Calculated properties

## BNSc3 in No. 107
linear response in PBEsol results
electron-phonon coupling parameter λel-ph: 0.69

## InPb3 in No. 221
GGA-PBEsol results
electron-phonon-coupling-weighted log-average phonon energy: 5.1 meV
intrinsic London penetration depth: 35 nm
ξ0 (clean limit): 140 nm
relative width of the superconducting gap distribution on the Fermi surface: 31 %
λ⟨ω²⟩: 46 meV²

## L12 Rh3Zr in No. 221
r²SCAN, from the Fermi surface results
average plasma frequency: 6.07 eV

## BF4Na in No. 82
r²SCAN+rVV10 results
formation energy from the elements: -3.16 eV/atom
experiment: BF4Na (Cmcm): formation enthalpy -1844.7 kJ/mol, or -3.1865 eV/atom (298 K)

## Zr7O9F10 in Pbam
derived from perturbation theory for the dielectric response (r²SCAN) results
maximum refractive index n over all polarization directions: 1.94
largest principal Born effective charge of Zr: 7.96 e

## O6PbSrTi2 in No. 107
r²SCAN results
electron density-of-states effective mass: 1.684 mₑ
electron effective mass in the lightest direction: 0.517 mₑ
maximum directional electron effective mass: 27.725 mₑ
interband spacing to the next-higher band at the electron band edge: 0.68 eV
density of states effective mass of holes mdh: 2.345 mₑ
minimum eigenvalue of the hole effective-mass tensor: 0.743 mₑ

## Au2YZr in No. 225
GGA-PBEsol results
density ρ: 11.47 g/cc
DOS at the Fermi level: 1.08 per eV per atom

## RbSbSn in No. 186
HSE results
calculated band gap Eg: 0.67 eV

## B4ScV in No. 65
r²SCAN results
density ρ: 4.20 g/cc
decomposition energy (negative if stable): 82 meV atom⁻¹
E_coh per atom: 6.38 eV/atom
DOS at the Fermi level: 0.13 per eV per atom

## Mg6Ni16P7 in No. 225, compare: mixture
PBEsol against the same mixture results
formation energy with respect to competing phases (PBEsol): 6 meV atom⁻¹

## Ce4Rh3 in No. 220
r²SCAN results
formation energy from the elements: -0.69 eV/atom

## Li3RhAl4 in R3m
r²SCAN results
net magnetization: 0.00 μB/atom

## DyCl3 in C2/m
r²SCAN+rVV10 results
mean atomic volume: 29.8 Å^3/atom
experiment: DyCl3 (Cmcm): volume 23.97 Å³/atom (diffraction)

## Al20N21Ti36 in No. 164
r²SCAN results
mean atomic volume: 12.7 Å^3/atom

## Li2MoO3S in No. 31
r²SCAN+rVV10 results
mean atomic volume: 16.1 Å^3/atom

## B2O6W in No. 15
at 0 K, the Pockels tensor results
maximum clamped Pockels coefficient r^S: 0.00 pm/V
maximum clamped electro-optic figure of merit n³r/ε (ε along the field): 0.00 pm/V
highest clamped EO figure of merit n³r: 0.00 pm/V

## LiS7SiSm3 in No. 173
r²SCAN+rVV10 results
maximum thickness-extensional electromechanical coupling k_t²: 7.8 %
maximum longitudinal piezoelectric strain coefficient: 20.8 pC/N
e33,max: 1.24 C m⁻²
maximum effective transverse piezoelectric coefficient e31,f: 1.10 C m⁻²
maximum longitudinal piezoelectric voltage coefficient: 105.1 mV m/N
maximum piezoelectric energy-harvesting FOM (e31,f)²/(ε_0ε_r): 6.8 GPa

## Cd3Cl6Se2Zr in No. 3
HSE06+D3 results
calculated band gap Eg: 2.62 eV

## KTiO(BO3) in P3
r²SCAN results
e33,max: 3.60 C m⁻²
maximum longitudinal piezoelectric strain coefficient: 45.0 pC/N
maximum longitudinal piezoelectric voltage coefficient: 157.5 mV m/N
highest piezoelectric charge constant in shear: 42.8 pC/N
dh: 31.0 pC/N
maximum thickness-extensional electromechanical coupling k_t²: 53.2 %

## H6K2Pt in No. 225
r²SCAN results
mean atomic volume: 14.8 Å^3/atom

## CsNi2Sb2 in C2/m
r²SCAN results
mean atomic volume: 27.5 Å^3/atom

## rock salt SbTm
r²SCAN+rVV10 results
mean atomic volume: 28.2 Å^3/atom
experiment: volume 29.65 Å³/atom (diffraction)

## La4Lu in No. 87
r²SCAN results
formation energy from the elements: 0.03 eV/atom

## GaInSe4Zn in No. 160
r²SCAN results
formation energy from the elements: -0.68 eV/atom